DFT results

Calculations on ordered HgS0.4Se0.4Te0.2 (space group Imm2) ([010]–[100] shear strain: +3%) with DFT-LDA yield a computed band gap of 0.0 eV.

Calculations on wurtzite ZnO (space group P63mc) with HSE06@PBE yield a computed band gap of 2.4 eV. Experimentally, it has a band gap of 3.2 eV (300 K).

Calculations on K2NiF4-type SnBa2O4 (+3% biaxial strain parallel to (001)) with DFT (PBE) yield a computed band gap of 2.6 eV.

Calculations on AgBS2 (space group I-42d) with PBE0@PBE yield a computed band gap of 3.8 eV.

With PBE+U, we obtain for ReCrCa2O6 (space group Fm-3m) (with the lattice vectors of Sr2CrReO6) (remark: doubtful) a computed band gap of 0.0 eV.

Calculations on Y2Mg3As4 (space group P-43m) (+0.75% biaxial strain parallel to (001)) with HSE06@PBE yield a computed band gap of 2.0 eV.

With HSEsol, we obtain for AlBN2 (space group P3m1) a computed band gap of 5.3 eV.

With B3PW91, we obtain for WS2 (space group P63/mmc) (+1.2% uniaxial strain along [11-20]) a computed band gap of 1.8 eV. Measurements on unstrained WS2 (2H, P63/mmc) find a band gap of 1.4 eV (bulk, indirect).

Calculations on Y2OSe2 (space group Pnma) with HSE06 hybrid DFT yield a computed band gap of 2.6 eV.

Calculations on CoSbO3 (space group P4mm) with DFT-LDA yield a computed band gap of 0.4 eV.

With r2SCAN+D4, we obtain for ordered In0.6Al0.4P (space group I-4m2) a computed band gap of 1.7 eV. Measurements on In0.6Al0.4P (alloy, P63mc) find a band gap of 2.23 eV (nanostructure, 300 K, photoluminescence).

With HSEsol, we obtain for Cd5MgSe3Te3 (space group P3m1) a computed band gap of 1.2 eV.

Calculations on a sheet of GeAsSe (+2% biaxial strain in its plane) with HSE06+D3(BJ) yield a computed band gap of 2.6 eV.

With PBE0, we obtain for cubic TiBaO3 a computed band gap of 3.9 eV. In experiments on it, the band gap is 3.41 eV (thermal gap from high-temperature equilibrium conductivity (above 600 C), conductivity minimum vs PO2).

Calculations on NbLuO4 (space group P-4m2) (pressurized to 20 GPa) with DFT (PBEsol) (remark: doubtful) yield a computed band gap of 1.6 eV.

Calculations on ordered In0.5Ga0.5P (space group P3m1) with r2SCAN+rVV10 yield a computed band gap of 1.0 eV. In experiments on In0.5Ga0.5P (phase not stated), the band gap is 1.8 eV.

With DFT-LDA, we obtain for NaAg2AsS4 (space group I-42m) a computed band gap of 0.8 eV.

With DFT (PBEsol), we obtain for ordered Hf0.5Ti0.5O2 (space group Pc) (under uniaxial strain of +1.5% in the [001] direction) a computed band gap of 3.1 eV. Experiment gives Hf0.5Ti0.5O2 (orthorhombic, Pbcn) an optical gap of 3.42 eV (film, as deposited, indirect allowed transition, XPS Hf:Ti 0.48:0.52, optical absorption).

With DFT (PBE), we obtain for MoCrN2 (space group P-3m1) (under uniaxial strain of +2.25% in the [1-100] direction, other dimensions fixed) a computed band gap of 0.0 eV.

With r2SCAN meta-GGA, we obtain for PtZrS4 (space group P2/m) (+0.75% biaxial strain parallel to (100)) a computed band gap of 0.9 eV.

With DFT-LDA, we obtain for In2Te5 (space group I4/m) a computed band gap of 0.7 eV.

Calculations on O1-NiO2 ((0001) plane strained biaxially by +1.5%, remaining dimensions unchanged) with GW (G0W0@PBE) yield a computed band gap of 1.4 eV.

With GW (G0W0@PBE), we obtain for ordered Ge0.375Si0.625 (space group P3m1) a computed band gap of 0.7 eV.

Calculations on a sheet of MgPbO2 (+1.5% biaxial strain in its plane) with RPBE yield a computed band gap of 2.5 eV.